Computed values

1. tetragonal Ba2SrBr6 [I4/mmm]: r2SCAN+rVV10 ε(0) 7.4
2. trigonal Mg9Se8I2 [P-3m1]: r2SCAN+rVV10 ε(0) 12.1
3. LiAl2Se3I [Cm]: r2SCAN+rVV10 ε(0) 6.9
4. monoclinic AgPbMgF5 [C2/c]: DFT-r2SCAN ε(0) 26.7
5. orthorhombic AlGeP [Imm2]: DFT-HSE06 ε(0) 11.3
6. tetragonal BaAl2Te4 [I422]: r2SCAN+rVV10 ε(0) 9.8
7. orthorhombic MoTe2O7 [Pmn21]: r2SCAN+D4 ε(0) 21.4
8. monoclinic Ba3SrN2F2 [Cm]: DFT-r2SCAN ε(0) 45.2
9. trigonal YCuAsI [P-3m1]: DFT-r2SCAN ε(0) 12.0
10. monoclinic NaAuS2 [C2/m]: r2SCAN+rVV10 ε(0) 9.6
11. rhombohedral KLaTe2 [R-3m]: DFT-r2SCAN ε(0) 11.9
12. Li2GeO3 [Cmc21]: DFT-r2SCAN ε(0) 6.4; vs experiment: static permittivity = 6.36 (powder, Hakki-Coleman microwave resonator)